Formula; Space group; System; Functional; Result; measured
Nb3MoSe8; Pmm2; (010) biaxial strain, ε = -1.5%; rev-vdW-DF2; mean in-plane normal stress in the tension-positive convention -2.508 GPa; -
hexagonal InN; -; -; PBE+D3; mean atomic volume 15.7 Å³ per atom; volume = 15.39 Å³/atom (diffraction)